First-principles data

| compound | symmetry | system | method | remark | result | measured |
|---|---|---|---|---|---|---|
| BaSr2P2O8 | R-3m | - | DFT-PBE | - | lattice constant a 5.517 Å; lattice constant c 20.49 Å | - |
| Pt2Si | I4/mmm | (100) surface, 7.9 Å film | DFT-PBEsol | - | mean distance to the nearest neighbour 2.431 Å; distance between the film's outermost nuclei 5.985 Å; shortest distance between two atoms 2.409 Å | - |
| cesium lead bromide | I4/mcm | - | DFT-PBE | - | formation energy -1.41 eV per atom | - |
| platinum disulfide | P-3m1 | two-dimensional structure, 3 layers | HSEsol | - | calculated band gap 1.06 eV | PtS2 (1T layered, P-3m1): band gap = 1.03 eV (few layers, film, 3.8 nm, 77 K, STS) |
| ScGaO3 | R3c | - | SevenNet-0 (machine-learned potential) | - | volume 11.0 Å³ per atom | - |
| ZrSi2 | Cmcm | (110) surface, 10.7 Å film | DFT (LDA) | - | density of states within about 0.2 eV of the Fermi level 0.368 states/eV per atom | - |
| ordered W0.5Mo0.5STe | Cm | - | PET-OMat-S+D3(BJ) (machine-learned potential) | - | shear modulus (Hill average) 27.61 GPa; Young's modulus (Hill average) 69.67 GPa; Poisson's ratio (Hill average) 0.262 | - |
| Ge3Si | P3m1 | - | hybrid DFT (HSE06) | - | calculated band gap 0.70 eV | - |
| Zr2Sn2S7Se | P3m1 | Sb substituting for Sn (site 1 of 2), 16.7% Sb | DFT-PBE | doubtful | net spin moment of the cell 0.125 μB; largest spin moment on one atom 0.020 μB | - |
| rock-salt aluminum nitride(110) slab | - | 8.6 Å film | DFT (LDA) | - | ionization energy 4.73 eV | AlN (P63mc): ionisation energy = 9.5 eV (air-exposed epitaxial film, unchanged after sputter and anneal, synchrotron ARUPS) |
| ordered In0.5Ga0.5S | R3m | two-dimensional structure, 2 layers | DFT (LDA) | - | electron effective mass 0.20 electron masses | - |
| ordered Cd0.5Zn0.5S0.75Se0.25 | Pm | In on the Cd site (next to 2 S and 2 Se), 12.5% In | DFT-PBE | - | lattice constant a 6.771 Å; lattice constant b 4.063 Å; lattice constant c 7.038 Å; mean distance from the doped site to its 4 nearest neighbours 2.569 Å; change in volume per atom 1.260 % | - |
| 2H-tungsten disulfide | P63/mmc | two-dimensional structure, 5 layers | rev-vdW-DF2 | - | ionization energy 5.36 eV | WS2 (R3m): ionisation energy = 5.74 eV (film, 1 layer) |
| ordered In0.5Al0.5As | P-3m1 | - | DFT (r2SCAN) | - | formation energy -0.18 eV per atom | - |
| HfTaSe3Te | Pm | Y substituting for Hf (next to 6 Se), 12.5% Y | optB88-vdW | doubtful: the cells may differ in a second way, such as a distortion that only some of them made, so their differences needn't come from the stated change | density of states within about 0.4 eV of the Fermi level 0.347 states/eV per atom | - |
| Co | Fm-3m | neutral Co vacancy, 27-atom cell, from the pure elements | RPBE | doubtful: it includes the strain energy of another functional's geometry | formation energy 1.43 eV | Co (fcc, Fm-3m): vacancy formation energy = 1.25 eV (polycrystal, 833 to 1333 K, inferred from quenched-in internal friction, attribution to single vacancies uncertain, quenching) |
| ordered Ge0.1Si0.9 | R3m | As on the Si site (site 8 of 9), 11.1% As | GFN1-xTB (tight binding) | - | calculated widest gap near the Fermi level 0.435 eV; calculated gap between filled and empty levels 0.000 eV | - |
| CuPt-ordered GaAs0.5Sb0.5 | R3m | neutral antisite Sb on the As sublattice, 28-atom cell | DFT-PBEsol | doubtful | density of states within about 0.4 eV of the Fermi level 0.035 states/eV per atom | - |
| PtNiSi2 | P4mm | - | revPBE | - | density of states within about 0.2 eV of the Fermi level 0.255 states/eV per atom | - |
| KBi2 | Fd-3m | - | DFT (r2SCAN) | doubtful: the k-mesh, or the interpolation on it, may be too coarse | density of states within about 0.4 eV of the Fermi level 0.267 states/eV per atom | - |
| nickel(110) slab | Fm-3m | 7.3 Å film | DFT-PBEsol | - | mean distance to the nearest neighbour 2.364 Å; distance between the film's outermost nuclei 5.925 Å; shortest distance between two atoms 2.351 Å | - |
| Cs2SnClI5 | I4mm | - | AM05 | doubtful | hole mass (harmonic mean over directions) 0.939 m_e | - |
| In2Ga4SeS5 | - | neutral vacant S site (site 1 of 5) in a sheet, 36-atom cell | DFT-PBE | doubtful | ionization energy 5.53 eV | - |
| wolframite InTaO4 | P2/c | (010) surface, 17.4 Å film | PW91 | - | ionization energy 7.00 eV | - |